* barium tungsten sulfide (BaWS4) (No. 88): r2SCAN meta-GGA calculated band gap 1.77 eV
* lithium tin iodide (LiSn2I5) (No. 5), +2% [100] uniaxial strain: AM05 calculated band gap 1.24 eV
* hafnium tantalum vanadium carbide (Hf2TaVC4) (No. 65), in the unit cell of Hf2TaNbC4: HSE12s+SOC calculated band gap 0.00 eV
* BaPb3O4 (I4mm): DFT (PBEsol) calculated band gap 1.89 eV
* Be2Cd3STe4 (Imm2), at 4 GPa: HSE06 hybrid DFT calculated band gap 1.96 eV
* La2LuSnN (P4/mmm): vdW-DF calculated band gap 0.00 eV
* magnesium beryllium zinc sulfide (MgBeZn2S4) (No. 156): PBEsol+U calculated band gap 3.00 eV
* Ba2CdC3N6 (C2/m): HSE06 hybrid DFT calculated band gap 3.75 eV
* ThCr2Si2-type SrCo2Si2 (I4/mmm), +1% biaxial strain in the (001) plane: HSE06 hybrid DFT calculated band gap 0.00 eV
* CrHf2N6TiZr2 (No. 5): DFT (PBEsol) (remark: not the ground state) calculated band gap 0.00 eV
* Cd4S3Te (No. 8), -0.5% [100] uniaxial strain: r2SCAN meta-GGA calculated band gap 0.86 eV
* Pb2SSe (I41/amd), at 2 GPa: HSE06 hybrid DFT calculated band gap 0.66 eV [experimental value: PbS0.5Se0.5 (alloy, Fm-3m) at ambient pressure: band gap 0.33 eV (300 K)]